ilmenite-type GeO3Zn by DFT (PBE) -> calculated band gap 2.1 eV
Cd4MgO6Zn (P3m1) by HSE06@PBE -> calculated band gap 1.4 eV
CTa, (11-20)-cut slab, approximately 11 Å thick, with Ge on the outermost C sites by DFT (PBEsol) -> calculated band gap 0.0 eV
ReSSe (P-3m1), two-dimensional (2D) nanosheet, 2 ML by DFT (LDA) -> calculated band gap 0.0 eV [expt.: bulk ReSSe (alloy, P-1): optical gap 1.39 eV (exciton peak in optical absorption)]
AgCl6Cs2In double perovskite by HSE06@PBE -> calculated band gap 2.2 eV
fcc Ru, (001) face, 3.7-Å-thick slab by PBE+SOC -> calculated band gap 0.0 eV [expt.: bulk Ru (P63/mmc): band gap 0 eV (a metal, no gap)]
Ta2WMo2 (Fmmm), (010) surface, 4.6 Å film by DFT (LDA) -> calculated band gap 0.0 eV
AlGaN2 (Pmn21), (100) face, 9.4-Å-thick slab by HSE06@PBE -> calculated band gap 3.7 eV
rock salt OZn (Fm-3m), (001) face, 10.7-Å-thick slab by DFT (PBE) -> calculated band gap 0.8 eV [expt.: bulk OZn (P63mc): band gap 3.4 eV (298 K)]
chalcopyrite InLiTe2, (110) face, 11.5-Å-thick slab by HSE06@PBE -> calculated band gap 2.4 eV [expt.: bulk InLiTe2 (chalcopyrite, I-42d): band gap 1.46 eV]
perovskite BaZrS3 (Pnma), (100) surface, 14.2 Å film by DFT (r2SCAN) -> calculated band gap 1.5 eV [expt.: bulk BaZrS3 (distorted perovskite, Pnma): band gap 1.81 eV (ceramic, 300 K, photoluminescence)]
Sb2Te3 (R-3m) by LDA (VWN) -> calculated band gap 0.0 eV [expt.: band gap 0.3 eV (300 K)]
HfZrSnSe6 (P312) by DFT (PBE) -> calculated band gap 0.0 eV
fcc Cu, (001) face, 3.6-Å-thick slab by r²SCAN+rVV10 -> calculated band gap 0.0 eV [expt.: bulk Cu (Fm-3m): band gap 0 eV (a metal, no gap)]
MoSi6Ta2 (C222), (001) face, 13.1-Å-thick slab by DFT (PBEsol) -> calculated band gap 0.0 eV
HfO4Zr (Pmmn) by DFT (LDA) -> calculated band gap 4.1 eV
In2SSe (R3m), two-dimensional (2D) nanosheet, 2 ML by PBE+D3(BJ) -> calculated band gap 1.2 eV
RuCoGeSi (P21) by DFT (LDA) -> calculated band gap 0.0 eV
diamond cubic Si (Fd-3m), (001) surface, 5.4 Å film, hydrogen-capped by DFT (PBE) -> calculated band gap 2.1 eV [expt.: bulk Si (cubic, Fd-3m): band gap 1.12 eV (298 K)]
TeZn (F-43m), (110) face, 8.6-Å-thick slab by DFT (PBE) -> calculated band gap 2.0 eV [expt.: bulk TeZn (cubic, F-43m): band gap 2.26 eV (300 K)]
AlGaO3 (Cm) by hybrid DFT (HSE06) -> calculated band gap 5.0 eV [expt.: AlGaO3 (alloy, R-3c): band gap 6.45 eV (film, XPS energy-loss onset)]
Cd4HgSSe4 (Cm) by DFT (LDA) -> calculated band gap 0.0 eV
MoTe2 (P21/m), sheet, 3 layers by DFT (r2SCAN) -> calculated band gap 0.0 eV [expt.: MoTe2 (P21/m): band gap 0.01 eV (film, 1 layer, Arrhenius fit of resistance near charge neutrality)]
berndtite (S2Sn) (P-3m1), two-dimensional (2D) nanosheet, 3 ML by PBE0@PBE -> calculated band gap 3.0 eV [expt.: S2Sn (P-3m1): band gap 2.27 eV (monolayer)]